Computed values

Hf2N2O (P2/c); r2SCAN meta-GGA; calculated band gap: 2.47 eV
magnesite (MgCO3) (R-3c); WC; calculated band gap: 5.03 eV
cubic Sr2HfPbO6 (Fm-3m); GW (G0W0@PBE); calculated band gap: 3.33 eV
monoclinic GaAl3N4 (Cm), P3m1 configuration; HSE06@PBE; calculated band gap: 4.72 eV [measured: Al0.75Ga0.25N (alloy, wurtzite, P63mc): band gap 5.25 eV (film, 300 K, deep-UV photoluminescence)]